Calculated properties

With GFN1-xTB (tight binding), we obtain for In6AlP5As2 in #160 (remark: without LO-TO splitting) a highest zone-center phonon of 365 cm-1.
Calculations on B2 RuAl in Pm-3m (-1% biaxial strain in the (001) plane) with MACE-MPA-0 (machine-learned potential) (remark: without LO-TO splitting) yield a highest zone-center phonon of 300 cm-1.
With r2SCAN meta-GGA, we obtain for ordered AlP0.5As0.25Sb0.25 in #6 (remark: without LO-TO splitting) a highest zone-center phonon of 421 cm-1.
With DFT (PBE), we obtain for BaSrZrSnO6 in I-4 (remark: without LO-TO splitting) a highest zone-center phonon of 739 cm-1.
With MACE-MPA-0 (machine-learned potential), we obtain for Sr2RhO2S2 in #44 (remark: doubtful: it relaxed to a cell whose proportions differ from the given one's by over 8%; without LO-TO splitting) a highest zone-center phonon of 541 cm-1.
With DFT (PBEsol), we obtain for LiAlPtSn in #216 (remark: without LO-TO splitting) a highest zone-center phonon of 334 cm-1.
With SevenNet-l3i5 (machine-learned potential), we obtain for WGe2 (tungsten digermanide) in #139 (remark: without LO-TO splitting) a highest zone-center phonon of 262 cm-1.
With r²SCAN+rVV10, we obtain for a two-dimensional crystal of ordered W0.5Mo0.5S2 (remark: without LO-TO splitting) a highest zone-center phonon of 462 cm-1.
Calculations on B2 MgLi in Pm-3m with CHGNet 0.3.0 (machine-learned potential) (remark: without LO-TO splitting) yield a highest zone-center phonon of 247 cm-1.
In experiments on unstrained Ba2ZnWO6 (Fm-3m), the highest zone-centre phonon is 822 cm⁻¹ (powder, Raman). Calculations on Ba2ZnWO6 (barium zinc tungstate) in #225 (uniaxial [110] strain of +2.4%, laterally clamped) with DFT (PBEsol) (remark: without LO-TO splitting) yield a highest zone-center phonon of 791 cm-1.
With SevenNet-l3i5 (machine-learned potential), we obtain for a two-dimensional crystal of TiSTe (in-plane strain: +1%, biaxial) (remark: without LO-TO splitting) a highest zone-center phonon of 305 cm-1.
With PET-MAD-S 1.6 (machine-learned potential), we obtain for Ag2AuSn in #216 (remark: without LO-TO splitting) a highest zone-center phonon of 114 cm-1.